{"compound": "PbSnSTe(11-20) surface", "space_group": "R3m", "system": "8.8 Å thick", "method": "DFT-PBE", "ionization energy [eV]": 4.6}
{"compound": "ZnSiN2", "space_group": "R-3m", "system": "(11-20) surface, 5.6 Å film", "method": "RPBE", "ionization energy [eV]": 4.9}
{"compound": "tetradymite Bi2Te2S", "system": "2D sheet, 1L nanosheet", "method": "r2SCAN+D3(BJ)", "ionization energy [eV]": 5.6}
{"compound": "Hf3S4Se2", "space_group": "Cm", "system": "2D sheet, 1L nanosheet", "method": "DFT (r2SCAN)", "ionization energy [eV]": 6.2}
{"compound": "Hf2MgO5(001) surface", "space_group": "Cmcm", "system": "10.4 Å thick", "method": "DFT (LDA)", "ionization energy [eV]": 5.6}
{"compound": "ilmenite magnesium metastannate(0001) surface", "system": "14.1 Å thick", "method": "DFT-PBEsol", "ionization energy [eV]": 6.1}
{"compound": "zinc-blende ZnTe(110) surface", "system": "12.7 Å thick", "method": "DFT-PBE", "ionization energy [eV]": 5.0, "lab value": "ionisation energy = 5.76 eV ((110) face)"}
{"compound": "beta-germanium nitride(0001) surface", "space_group": "P6_3/m", "system": "4.6 Å thick", "method": "DFT (r2SCAN)", "ionization energy [eV]": 6.3}